DFT results

As measured, C6H8Br4Hg2N2 (P-1) has a volume of 15.39 Å³/atom (100 K, diffraction). r2SCAN+D4 gives C6H8Br4Hg2N2 (P-1) an average volume per atom of 15.4 Å^3/atom.
GLLB-SC gives β-CuCNS (P63mc) (-1.6% [1-100] uniaxial strain) a m_h* (harmonic average over directions) of 0.723 m_0.
vdW-DF2 predicts that SnBrI (Pnma) has a Voigt–Reuss–Hill shear modulus of 4.61 GPa, a VRH Young's modulus of 12.07 GPa and a Poisson's ratio (Voigt–Reuss–Hill average) of 0.307.
DFT (PBEsol) gives UNi2P2 (I4/mmm) (+2.25% [110] uniaxial strain) (remark: doubtful: the average over energy may be far from the value at the Fermi level itself, and can even change the other way) an electronic DOS in a window of about ±0.2 eV centered on the Fermi energy of 1.330 states/eV per atom.
DFT-LDA gives a two-dimensional structure of CdPb5O6 (fixed CdSn5O6 cell) (remark: doubtful) an electron affinity χ of 2.35 eV.
DFT (r2SCAN) predicts that Cd3SnF2 (Cmcm) (at 1 GPa) has an average volume per atom of 19.5 Å^3/atom.
WC predicts that orthorhombic CaZrO3 (Pnma) has a calculated direct gap E_g,dir of 4.012 eV.
DFT (r2SCAN) predicts that Y2HfO5 (Cmcm) (-1.2% biaxial strain in the (001) plane) has a lattice parameter a of 4.036 Å, a b-axis lattice constant of 11.04 Å, a c lattice constant of 10.90 Å, a ρ of 5.963 g/cm^3, a mean distance to the closest neighbouring atom of 2.097 Å and a shortest center-to-vertex distance in the Hf coordination polyhedron of 2.006 Å.
hybrid DFT (HSE06) gives ordered ZnTe0.4S0.2Se0.4 (P1) (P1 ordering, 67% unlike pairs) a calculated band gap E_g of 2.25 eV.
HSEsol gives Sr2PbB3P3O15 (C2) (+3% [100] uniaxial strain) a calculated band gap E_g of 6.44 eV.
rev-vdW-DF2 predicts that Ni5AgSn2 (R3m) (pressure: 2 GPa) has an electronic DOS in a window of about ±0.2 eV centered on the Fermi energy of 0.657 states/eV per atom.
PET-OMat-S (machine-learned potential) gives Co2Pt4AuCu (P4mm) a minimum optical phonon frequency ω_min at the Γ point (imaginary modes negative) of 40.81 1/cm.